GdInO3 (R-3c); DFT (PBEsol); volume: 13.3 Å³ per atom [measured: GdInO3 (P63cm): volume = 14.27 Å³/atom (273 K, diffraction)]
LiLa2AuO2Se2 (P-4m2); r2SCAN+D3(BJ)-ATM; hole effective mass m_h* harmonically averaged over directions: 0.548 m_0
SrBi2O4 (R-3m), under uniaxial strain of +4.5% in the [11-20] direction; HSE06+D3(BJ); computed E_g^dir: 3.429 eV
Ta3W2Ru (P3m1); hybrid DFT (HSE06); computed E_g: 0.00 eV
YRuAl (P-6m2); DFT (LDA); volume: 18.7 Å³ per atom
Pb3Sn2S4Se (R3m), (0001) biaxial strain, ε = +1.6%; DFT (r2SCAN); volume: 26.7 Å³ per atom
ordered VCoSi0.25Ge0.75 (P-43m), pressure: 8 GPa; hybrid DFT (HSE06); lowest optical-branch frequency at the BZ center (negative for an imaginary mode): 158.8 cm⁻¹
Cu2Au (Immm); DFT (r2SCAN); density of states within about 0.2 eV of the Fermi energy: 0.265 states/eV per atom; ⟨v_F⟩: 10.36 10⁵ m/s; direction-averaged Drude plasma frequency: 7.962 eV; direction-averaged ρλ: 8.955 10⁻¹⁶ Ω m²
FeNi2S4 (C2/m); DFT (r2SCAN) (remark: doubtful); volume: 15.4 Å³ per atom [measured: FeNi2S4 (Fd-3m): volume = 15.14 Å³/atom (diffraction)]
ordered Mg0.25Cd0.25Zn0.5S (I-42m); DFT (PBEsol); hole effective mass m_h* harmonically averaged over directions: 0.427 m_0; Voigt–Reuss–Hill shear modulus: 24.24 GPa; E_VRH: 65.01 GPa; elastic stiffness constant C11: 85.12 GPa; elastic stiffness constant C12: 58.18 GPa
ordered Ta0.5Nb0.5PtPd4 (C2/m); MACE-MPA-0 (machine-learned potential); formation enthalpy: -0.44 eV atom⁻¹
ScLaSi2 (Amm2); WC; density of states within about 0.2 eV of the Fermi energy: 0.803 states/eV per atom; ⟨v_F⟩: 2.536 10⁵ m/s
TiW2 (Cmme); LAK; computed E_g: 0.00 eV
GaSbS2 (P2/c); PET-OMat-S (machine-learned potential); largest normal-mode wavenumber at the simulation cell's Brillouin-zone center: 335.5 cm⁻¹
ferroelectric LiNbO3 (R3c), +2.4% uniaxial strain along [0001], other dimensions held; optPBE-vdW; computed E_g: 3.49 eV [measured: unstrained LiNbO3 (trigonal, R3c): band gap = 4.0 eV]
ZrV2N (P4/nmm); DFT (r2SCAN); density of states within about 0.2 eV of the Fermi energy: 0.809 states/eV per atom
Ag2AlBTe2Se2 (C2); hybrid DFT (HSE06); computed E_g: 2.03 eV
Ba6TiO8 (Fm-3m); hybrid DFT (HSE06); computed E_g: 3.39 eV
HfTa2Mo3C6 (P4/mmm); DFT (r2SCAN); volume: 10.9 Å³ per atom
Cs3Au2I (Immm), under uniaxial strain of -2% in the [001] direction; DFT (PBEsol); volume: 48.6 Å³ per atom
Sc3InGa2N6 (P3m1); r2SCAN+SOC; formation enthalpy: -1.10 eV atom⁻¹
ordered CdS0.5Se0.25Te0.25 (R3m); DFT (r2SCAN); volume: 28.5 Å³ per atom
Pb3CdS4 (C2/m); DFT (r2SCAN) (remark: doubtful); average electron effective mass: 0.26 m_0
CsN2 (I4/mmm), at the lattice parameters of CsO2; hybrid DFT (HSE06); density of states within about 0.2 eV of the Fermi energy: 0.477 states/eV per atom; ⟨v_F⟩: 5.037 10⁵ m/s